Nb3Ge [Pm-3m]; PBE; formation energy per atom -0.20 eV/atom
InB3N2As2 [R3m], 12 GPa; PET-OMat-S (machine-learned potential); mean atomic volume 11.7 Å3/atom
Sr2HfZrO6 [P4/mcc]; PBEsol (remark: doubtful: it includes the strain energy of another functional's geometry); formation energy per atom -3.45 eV/atom
alpha-Si3N4, -1% equibiaxial strain in (10-10); HSE06@PBE; calculated bandgap 6.03 eV [experiment: unstrained Si3N4 (P31c): optical gap = 5.6 eV (powder, diffuse reflectance edge)]
SbAs [P2/m]; PBEsol; mean atomic volume 25.8 Å3/atom [experiment: SbAs (R-3m): volume = 25.35 Å³/atom (diffraction)]
IrAl3 [R-3m]; PET-OMAD-S (machine-learned potential); mean atomic volume 15.2 Å3/atom
AgAlMo2O8 [P2/c]; HSE06@PBE; calculated Eg^dir 3.767 eV
V6SiAs [Pm-3], under uniaxial strain of -1.5% in the [001] direction; PBEsol; DOS within ~0.2 eV of EF 1.051 states/eV per atom
CdHgSeTe [Pmm2], +5.4% shear strain between [001] and [010]; HSE06 (remark: doubtful: the step to a band edge, which was taken from another method's bands, may not hold here); calculated Eg^dir 0.225 eV
Mg3PAs [Pmm2]; PBE (remark: doubtful); hole eff. mass (directional harmonic avg.) 0.351 m0
ordered Ga0.75Al0.25P [Amm2], +1% equibiaxial strain in (001); PBEsol+D3 (remark: doubtful); electron band mass 0.22 m0
Mg2CdZnSe4 [P4/mmm]; r2SCAN+rVV10 (remark: doubtful); DOS within ~0.2 eV of EF 0.063 states/eV per atom
InAlSb2 [Cm], -1% biaxial strain in the (100) plane; LDA (VWN); DOS within ~0.2 eV of EF 0.436 states/eV per atom
rhombohedral BaTiO3, +2% equibiaxial strain in (0001); PBE (remark: without LO-TO splitting); maximum zone-center phonon frequency (no LO-TO splitting) 543 cm⁻¹ [experiment: unstrained BaTiO3 (R3m): highest zone-centre phonon = 522 cm⁻¹ (single crystal, Raman scattering)]
ordered Ge0.5Si0.5O2 [I-4], +2.25% equibiaxial strain in (001); PBE; calculated bandgap 4.56 eV
ZrTiO4 [Pmn21]; PBEsol; lattice parameter a 3.894 Å; b-axis lattice constant 6.239 Å; unit-cell edge length c 9.273 Å; mass per unit volume 2.994 g/cc; average nearest-neighbor distance ⟨dNN⟩ 1.884 Å; minimum distance from O to its nearest neighbors 1.790 Å [experiment: ZrTiO4 (orthorhombic, Pbcn): density = 5.15 g/cm³ (theoretical density from unit cell)]
Nb3N5 [Cmcm], under uniaxial strain of +3.6% in the [100] direction; vdW-DF-C09; calculated Eg^dir 0.891 eV
Sr4AlGa3Si4H4 [P3m1]; r2SCAN; softest optical mode frequency at q = 0 (negative if unstable) 92.35 cm⁻¹
La2CoIn5Ga5 [I-4m2], +1% equibiaxial strain in (100); PBE; unit-cell edge length c 30.32 Å; mass per unit volume 6.671 g/cc; average nearest-neighbor distance ⟨dNN⟩ 2.784 Å; minimum distance from In to its nearest neighbors 2.812 Å; longest center-to-vertex distance in the In coordination polyhedron 3.217 Å; strain perpendicular to the (100) plane -0.719 %
GeSc2Te4, two-dimensional structure; WC; ionization potential 5.25 eV
WN [I4/mmm], biaxially strained by +2.4% in the (001) plane, cell otherwise fixed; PBE (remark: doubtful); energy difference ΔE with respect to the unstrained lattice 31.89 meV per atom
Hf3S4Se2, two-dimensional structure, biaxial in-plane strain ε = -0.75%; PBE; ionization potential 5.89 eV
LuAgSe2 [P212121]; PBEsol; mean atomic volume 22.9 Å3/atom
CO2 [C2]; PBEsol; mass per unit volume 2.658 g/cc; average nearest-neighbor distance ⟨dNN⟩ 1.386 Å; lattice parameter a 6.047 Å; b-axis lattice constant 9.978 Å; unit-cell edge length c 4.000 Å; interaxial angle β in the conventional cell 114.3 deg [experiment: CO2 (solid, Pa-3): density = 1.53 g/cm³ (solid)]